Simulation summary

compound	space group	system	theory	remark	result	experimental value
BiO$_4$PS$_4$Ta$_2$	Cm	free-standing 2D crystal, 2-layer stack	DFT-HSE06	doubtful	ionisation energy 6.49 eV	-
SiGeO4	I41md	(110) surface, 4.3 Å film	DFT-PBE	doubtful: it includes the strain energy of another functional's geometry	specific surface energy 0.75 J/m²	-
In2Al2N3P	Pmm2	-	r2SCAN+D3(BJ)	-	density of electronic states g(E) within roughly 0.4 eV on either side of the Fermi level 0.059 states/eV per atom	-
ScYAlN3	P3m1	(11-20) surface, 4.7 Å film	DFT (LDA)	-	calculated E$_g$ 0.58 eV	-
IrRh2Al3	C2/m	(001) surface, 6.3 Å film	DFT-PBE	doubtful: it includes the strain energy of another functional's geometry	specific surface energy 2.00 J/m²	-
Ga$_2$SSe(100) surface	Pmn2$_1$	film thickness 5.6 Å	DFT-PBEsol	-	calculated direct band gap 0.350 eV	-
2H-gallium(II) sulfide	-	ε$_{biaxial}$ = +0.8%, strain plane (0001)	PBE+D3(BJ)	-	calculated largest eigenvalue gap in the neighborhood of the Fermi level 1.521 eV; calculated gap between the highest occupied and lowest unoccupied levels 1.521 eV	unstrained GaS (P63/mmc): band gap 2.5 eV
1T-FeCl2	P-3m1	-	DFT (LDA)	-	density of electronic states g(E) within roughly 0.2 eV on either side of the Fermi level 0.950 states/eV per atom; mean carrier speed at the Fermi energy 1.143 10⁵ m/s; DOS spin polarization near E$_F$ -100 %; largest atomic spin magnetic moment 3.377 μB	FeCl2 (hexagonal, R-3m): ordered moment 4.4 μB (for Fe, neutron diffraction)
Al$_2$Ba$_3$Si$_2$	Immm	-	DFT-PBE	-	volume per atom 31.5 A^3/atom	volume 29.86 Å³/atom (diffraction)
Na5Cl4Br	C2/m	K substituting for Na (site 3 of 3), 1 in 15	DFT (LDA)	doubtful: it includes the strain energy of another functional's geometry	energy of substitution -0.10 eV	-
HgS$_2$Zn(11$\bar{2}$0) surface	R3m	film thickness 7.9 Å	Stillinger-Weber (force field)	-	specific surface energy 0.87 J/m²	-
WC-type tantalum arsenide(11$\bar{2}$0) surface	-	film thickness 10.1 Å	PET-OMat-S (machine-learned potential)	-	specific surface energy 1.75 J/m²	-